{"formula": "Mg2P2Se6", "sg": "R-3", "xc": "HSEsol", "theoretical minimum direct energy gap [eV]": 2.99, "theoretical energy gap including spin-orbit interaction [eV]": 2.98, "mass per unit volume [g/cm3]": 4.00, "energy above the convex hull of competing phases [meV/atom]": -95}
{"formula": "LiGdAg3Ir3(SO4)8", "sg": "C2", "xc": "HSE06", "theoretical minimum direct energy gap [eV]": 3.61}
{"formula": "TaReO6", "sg": "P2_1", "xc": "HSE06", "theoretical minimum direct energy gap [eV]": 2.32}
{"formula": "Ag3TaF8", "sg": "P1", "xc": "HSE06", "theoretical minimum direct energy gap [eV]": 3.99}
{"formula": "KSiON", "sg": "P2_12_12_1", "xc": "HSE06", "theoretical minimum direct energy gap [eV]": 4.64}
{"formula": "ThZr2N4", "sg": "Cmcm", "xc": "HSE06", "theoretical minimum direct energy gap [eV]": 0.87, "theoretical energy gap including spin-orbit interaction [eV]": 0.43}
{"formula": "rhombohedral neodymium aluminate", "xc": "HSE06", "remark": "4f levels left out", "theoretical minimum direct energy gap [eV]": 5.78}
{"formula": "K2Sn2S5", "sg": "C2/c", "lab value": "band gap = 2.36 eV (monoclinic)", "xc": "HSE06", "theoretical minimum direct energy gap [eV]": 2.59, "theoretical energy gap including spin-orbit interaction [eV]": 2.35}
{"formula": "GeAs (germanium arsenide)", "sg": "C2/m", "lab value": "band gap = 0.8 eV (monoclinic layered, single crystal, 77 K, scanning tunnelling spectroscopy)", "xc": "HSE06", "theoretical minimum direct energy gap [eV]": 1.70, "theoretical energy gap including spin-orbit interaction [eV]": 1.45}
{"formula": "Cs8TaNbAs2S6", "sg": "P1", "xc": "HSE06+D3", "theoretical minimum direct energy gap [eV]": 2.61, "theoretical energy gap including spin-orbit interaction [eV]": 2.51, "mass per unit volume [g/cm3]": 4.45, "energy above the convex hull of competing phases [meV/atom]": 62}
{"formula": "NaSn2As3", "sg": "Cmc21", "xc": "HSE06", "theoretical minimum direct energy gap [eV]": 0.93, "theoretical energy gap including spin-orbit interaction [eV]": 0.86}
{"formula": "Li2SiB12C", "sg": "Ima2", "xc": "HSE06", "theoretical minimum direct energy gap [eV]": 3.48}